PBE run on CaRuO2Se (P4/mmm, #123), same cell size and shape as CaRuO2S (remark: doubtful) finished: spin polarization near the Fermi level = 14.39 %, largest local magnetic moment (spin contribution) = 0.303 Bohr magnetons
PBE run on NaLaZr2O6 (P4/mmm), at 4 GPa finished: cell parameter a = 4.074 Å, c = 8.318 Å, ρ = 5.297 g/cc, mean distance to the closest neighbouring atom = 2.209 Å, minimum first-shell distance around La = 2.723 Å, longest La–neighbour distance in the first coordination sphere = 2.881 Å
WC run on HfVNb2N4 (P2/m, #10) finished: theoretical band gap Eg = 0.0 eV
PBEsol run on TiVSi4 (Amm2), +3.6% biaxial strain in the (001) plane, other dimensions held finished: density of states within about 0.2 eV of the Fermi energy = 0.558 states/eV per atom, strain-induced change in total energy = 40.35 meV atom⁻¹, mean in-plane stress σ∥ (positive = tensile) = 12.47 GPa
PBEsol run on GdAgSSe (I41md, #109) finished: formation energy per atom = -1.2 eV per atom
PBE run on ordered Mg0.5Zn0.5Te (P3m1, #156) finished: cell volume per atom = 32 Å^3/atom
PBE run on ScSb3Se2Te4 (Pm, #6) (remark: doubtful) finished: electron band mass = 0.26 m_0
r²SCAN run on rock-salt HfN finished: density of states within about 0.2 eV of the Fermi energy = 0.295 states/eV per atom, mean magnitude of the group velocity on the Fermi surface = 11.21 10⁵ m/s, isotropic shear modulus μ (Hill approximation) = 168.1 GPa, E_VRH = 423.2 GPa, C11 = 630.5 GPa, C12 = 123.2 GPa [expt.: shear modulus = 141 GPa (isotropic average), Young's modulus = 420 GPa (ceramic, 298 K, 5% porosity), C11 = 679 GPa (rock salt), C12 = 119 GPa (295 K, neutron scattering)]
HSEsol run on MnTe (Cmc21, #36), uniaxial [010] strain of -0.75% finished: largest local magnetic moment (spin contribution) = 4.388 Bohr magnetons [expt.: unstrained MnTe (NiAs type, P63/mmc): ordered moment = 5 μB (for Mn)]
revPBE run on LiTiTe2 (P-3m1, #164) finished: magnetization M = 0.2 Bohr magnetons per atom
PET-OMAD-S+D3(BJ) (machine-learned potential) run on ordered Sc0.5Ga0.5N (Pmc21, #26) finished: formation energy per atom = -1.2 eV per atom
PET-OMat-S (machine-learned potential) run on ordered Hf0.5Ti0.5Ge0.5Si1.5 (C2, #5) finished: bulk modulus B0 = 128 GPa
SCAN run on Nb3Cr3C4 (P4mm, #99), at 2.5 GPa finished: magnetization M = 0.8 Bohr magnetons per atom
LAK run on ordered Sn0.5Si0.5O2 (P-6m2, #187) (remark: doubtful) finished: harmonic average of the effective mass of holes over crystal directions = 5.269 m_0
AM05 run on Mo2Co (Fm-3m, #225), at 3 GPa finished: cell volume per atom = 15 Å^3/atom
rev-vdW-DF2 run on TiSiP2I2 (Pm, #6), at 1 GPa finished: theoretical band gap Eg = 0.0 eV